Computed values

According to DFT (r2SCAN), orthorhombic WMoRu2 (space group #25) has a density of 13.66 g/cm3, an E_coh of 6.46 eV/atom and a total density of states (TDOS) at E_F of 1.025 per eV per atom.
At the diffusion Monte Carlo on cohesion (with LDA's fixed nodes, against r2SCAN+rVV10) level, rhombohedral RbIO3 (space group #160) shows a cohesive energy correction ΔE_coh from diffusion quantum Monte Carlo of -0.25 eV/atom.
According to DFT (r2SCAN), Zr2V3Ni (space group P63/mmc) has a ΔH_f of -0.1 eV/atom.
At the r2SCANh level, hexagonal Cs2KCd3P3 (space group #189) shows a ΔH_f of -0.5 eV/atom.
At the DFT (PBE) level, cubic MgRh7H2 (space group #225) shows a V/N of 12 A^3/atom.
According to r2SCAN+U, monoclinic AcBi2NiNpO9 (space group #4) has a ΔH_f of -2.2 eV/atom.
At the r2SCAN+U level, FeInO3 (space group R3m) shows a maximum local magnetic moment of 3.83 Bohr magnetons, a saturation magnetisation μ_0M_s of 0.00 T and an energy advantage of parallel spin alignment over the best alternative arrangement of -198 meV per magnetic atom.
According to PBEsol, harmonic, hexagonal NaSrP (space group #194) (element: Sr) has a lowest Γ-point optical phonon frequency (PBEsol, negative if imaginary) of -54 cm⁻¹, a GGA-PBEsol frequency of the top Gamma-point phonon excluding the LO shift of 285 cm⁻¹, a min ω_ph(q) over cell-doubling q (PBEsol, < 0 if imaginary) of -69 cm⁻¹, a PBEsol frequency of the most unstable phonon mode (negative, or 0 if no mode is unstable) of -69 cm⁻¹ and an ω_max (PBEsol phonons) of 322 cm⁻¹.
At the DFT (r2SCAN) level, tetragonal MnH2 (space group #139) shows a net spin moment of 1.0 μB/atom.
According to DFT (r2SCAN), cubic Cs2BaPuO6 (space group #225) has a calculated E_g of 0.6 eV.
At the r2SCAN+rVV10 level, cubic Y2MgSe4 (space group #227) shows a first-step mass loss due to Se release of 5.3 %.
At the r2SCAN+rVV10 level, tetragonal PbI2 (space group #136) shows a density of 5.60 g/cm3, an energy relative to competing phases of 57 meV atom⁻¹ and an E_coh of 2.68 eV/atom. In the lab, PbI2 (P-3m1) shows a cohesive energy of 140.5 kcal/mol (298 K). In the lab, PbI2 (hexagonal (brucite type), P-3m1) shows a density of 6.16 g/cm³.
According to r2SCAN+D4, trigonal AsI3 (space group #147) has a V/N of 40 A^3/atom. In experiments on AsI3 (R-3), the volume is 40.19 Å³/atom (diffraction).
At the hybrid DFT (HSE06) level, K2Ag4Se3 (space group C2/m) shows a net spin moment of 0.0 μB/atom.
At the DFT (r2SCAN) level, tetragonal SrCd2In2 (space group #139) shows a ΔH_f of -0.4 eV/atom.
According to DFT (r2SCAN), hexagonal MnIrSi (space group #189) has a maximum local magnetic moment of 3.78 Bohr magnetons, a saturation magnetisation μ_0M_s of 1.09 T, a magnitude of the spin polarization at the Fermi level of 38 % and an energy advantage of parallel spin alignment over the best alternative arrangement of 74 meV per magnetic atom. Experimentally, MnIrSi (Pnma) has an ordered moment of 3.8 μB (for Mn, non-collinear cycloidal magnetic structure, neutron scattering).